Computed values

Task: estimate the r2SCAN result for Mo (molybdenum) [Im-3m] (-0.5% uniaxial strain along [110]).
Answer: intrinsic resistivity at 300 K 5.3 μΩ·cm
In experiments on unstrained Mo (Im-3m), the resistivity is 5.34 μΩ cm (polycrystal, 293 K, handbook value).

Task: estimate the HSE06 result for In2Co [I4/mcm] (remark: doubtful).
Answer: bulk modulus 103 GPa